LaSc2AlO6 in R3 / PBEsol / mean electronic relative permittivity: 4.747 / long-wavelength refractive index (mean over directions): 2.179 / birefringence (extraordinary less ordinary index): -0.129
cubic boron monoarsenide / PBEsol / mean electronic relative permittivity: 9.873 / long-wavelength refractive index (mean over directions): 3.142 / birefringence (extraordinary less ordinary index): 0.000; vs expt.: refractive index = 3.29 (at 657 nm, Fabry-Perot interference)
Zn2GeO4 in R-3 / PBEsol / mean electronic relative permittivity: 3.651 / long-wavelength refractive index (mean over directions): 1.911 / birefringence (extraordinary less ordinary index): 0.036; vs expt.: refractive index = 1.769 (at 589 nm, middle principal value)
CsNa2Se4Ta in No. 121 / PBEsol / mean electronic relative permittivity: 4.400 / long-wavelength refractive index (mean over directions): 2.098
Ge2N4Si in No. 160 / PBEsol / mean electronic relative permittivity: 6.290 / long-wavelength refractive index (mean over directions): 2.508
Ge2MgO7Sn in No. 5 / PBEsol / mean electronic relative permittivity: 3.676 / long-wavelength refractive index (mean over directions): 1.917
Ga5InS2Te4 in No. 8 / GAM (remark: doubtful) / mean electronic relative permittivity: 8.298 / long-wavelength refractive index (mean over directions): 2.881
AlAsCaO in No. 186 / HLE16 / mean electronic relative permittivity: 5.604 / long-wavelength refractive index (mean over directions): 2.367 / birefringence (extraordinary less ordinary index): -0.417